Calculated properties

According to r2SCAN+rVV10, CsAgCdO2 (space group P2/c) has a formation energy per atom of -0.99 eV/atom.
According to r²SCAN, Ni3Ga4 (space group P4/mmm) has a volume per atom of 13.1 Å3/atom. Measurements on Ni3Ga4 (Ia-3d) find a volume of 13.27 Å³/atom (diffraction).
At the r²SCAN level, LuRhGe (space group P-62m) shows a density of 11.06 g/cc, an energy relative to the most stable decomposition products of 9 meV/atom, a crystal binding energy relative to isolated atoms of 5.58 eV/atom and an electronic density of states at the Fermi level N(EF) of 0.33 per eV per atom.
According to r2SCAN+rVV10, PtBi4 (space group P4/nbm) has a density of 12.25 g/cc, an energy relative to the most stable decomposition products of 90 meV/atom, a crystal binding energy relative to isolated atoms of 3.34 eV/atom and an electronic density of states at the Fermi level N(EF) of 0.39 per eV per atom.
At the HSE06 level, SrZn2OS2 (space group Pmn2_1) shows a theoretical smallest valence-to-conduction band separation at the same k-point of 3.51 eV and a density of 4.14 g/cc.
At the r²SCAN level, K2PdBi2 (space group Cmcm) shows a theoretical smallest valence-to-conduction band separation at the same k-point of 0.54 eV.
According to r2SCAN+U, Ba4Mn3O10 (space group Cmce) has a total magnetic moment per atom of 0.00 μB/atom.
At the the free ion's multiplets level, CeNiGeN (space group P4/nmm) shows a 300 K effective moment of the f-block ion in the free-ion limit of 2.6 μ_B.
According to r²SCAN, GdBO3 (space group P2_1/m) has a compression modulus of 123 GPa. In experiments on GdBO3 (monoclinic pseudo-vaterite, C2/c), the bulk modulus is 170 GPa (nanostructure, 300 K, synchrotron powder XRD in diamond anvil cell).
According to r²SCAN, Ba2LaSbO6 (space group Fm-3m) has a total magnetic moment per atom of 0.00 μB/atom.
According to r²SCAN, NpIr2Ge2 (space group P4/nmm) has a formation energy per atom of -0.73 eV/atom.
According to r2SCAN+U, CoSnF8 (space group P-1) (element: Li) has an average lithium insertion voltage of 6.95 V and a specific capacity Q at full Li insertion of 80 mAh/g.
According to PBE, Li2PdH4 (space group I4/mmm) has a formation energy per atom of -0.31 eV/atom.
According to DD-r2SCANH, NaBO2 (space group I-42d) has a difference between the lowest direct and fundamental band gaps (E_dir − Eg) in DD-r2SCANH of 0.27 eV.
According to r2SCAN+U, CeMn3Cr4O12 (space group Im-3) has a density of 5.75 g/cc and an energy relative to the most stable decomposition products of 5 meV/atom.
According to HSE06, AgLuTe2 (space group R-3m) has a formation energy per atom of -0.98 eV/atom.
At the r2SCAN0 level, rock-salt NaCl (space group Fm-3m) shows a theoretical smallest valence-to-conduction band separation at the same k-point of 7.76 eV, a density of 2.21 g/cc and an energy relative to the most stable decomposition products of -529 meV/atom. Measurements on NaCl (Fm-3m) find a band gap of 8.5 eV (rock-salt, approximate) and a density of 2.18 g/cm³ (rock salt, 298 K).
According to r2SCAN+rVV10, MnFe2S4 (space group R3m) has a density of 3.95 g/cc, an energy relative to the most stable decomposition products of 43 meV/atom, a crystal binding energy relative to isolated atoms of 4.34 eV/atom and an electronic density of states at the Fermi level N(EF) of 0.56 per eV per atom.
According to r²SCAN, Ta3Nb4V (space group Im-3m) has a compression modulus of 178 GPa.
At the r²SCAN level, LaCoNi4 (space group P6/mmm) shows a volume per atom of 14.0 Å3/atom.
At the a learned potential level, KNaV2N4 (space group Pmma) (pair: K Na) shows an energy change ΔE for the most favourable interchange of two atoms with a machine-learned force field of -0.24 eV and a relative energy of the lowest alternative ordering in a small cell (MLIP) of -13 meV/atom.
At the G0W0 with spin-orbit coupling level, Hg2GeSe4 (space group I-4) shows a theoretical energy band gap of 1.24 eV. In experiments on it, the band gap is 1.17 eV (powder, UV-vis diffuse reflectance).
At the HSE06 level, Li2TiS3 (space group Immm) shows a theoretical smallest valence-to-conduction band separation at the same k-point of 0.87 eV.
At the PBE level, BaSrAs2 (space group P2_12_12_1) shows a density of 4.40 g/cc, an energy relative to the most stable decomposition products of 61 meV/atom and a crystal binding energy relative to isolated atoms of 3.38 eV/atom.